DFT results

NiAs-type CrAs [P63/mmc] / r²SCAN / magnetization M 1.38 μB per atom [experiment: CrAs (zincblende, F-43m): saturation moment per atom = 1.5 μB (film, 300 K, epitaxial on GaAs(001), field in plane, SQUID magnetometry)]
Ca₂LaMn₃O₇ [#47] / PBE+U / magnetization M 0.00 μB per atom
Fe7PtPd6 [P4/mmm] / PW91 / magnetization M 1.66 μB per atom
WReS₄ [#187] / rev-vdW-DF2 / magnetization M 0.08 μB per atom
CoNiCu [#8], ε_[010] = -1%, uniaxial / GGA-PBEsol / magnetization M 0.71 μB per atom
CuAlCr4S8 [F-43m], +1.5% biaxial strain in the (001) plane / r²SCAN / magnetization M 0.86 μB per atom
ferrite (Fe), starting from a body-centered cubic lattice / revPBE / magnetization M 2.19 μB per atom [experiment: saturation moment per atom = 2.22 μB (from saturation magnetisation)]
CoZnTe2 [P3m1], -1.5% biaxial strain in the (11-20) plane / GGA-PBE / magnetization M 0.50 μB per atom
CoAgCu₂ [#160] / GGA-PBE / magnetization M 0.44 μB per atom
MnCoB₂ [#31] / GGA-PBE / magnetization M 0.49 μB per atom [experiment: Co0.5Mn0.5B (alloy, Pnma): saturation moment per atom = 0.4245 μB (VSM)]
Mn4Se3Te [Pmm2], -3.6% uniaxial strain along [100], other dimensions held / optB88-vdW+U / magnetization M 0.00 μB per atom
CdMn2O4 [I41/a] / DFT-LDA (remark: not the ground state) / magnetization M 1.14 μB per atom
Li4TaIr3O8 [R-3m] / vdW-DF2 / magnetization M 0.12 μB per atom
NbCo3 [Pm-3m], on the lattice of NbRu3 / DFT-LDA / magnetization M 0.44 μB per atom [experiment: unstrained NbCo3 (C15, Fd-3m): saturation moment per atom = 0.128 μB]
CaRuO₃ [#140], in the SrRuO₃ lattice / GGA-PBEsol / magnetization M 0.33 μB per atom
V₂FeAu [#123], at 16 GPa / GGA-PBE (remark: doubtful) / magnetization M 0.16 μB per atom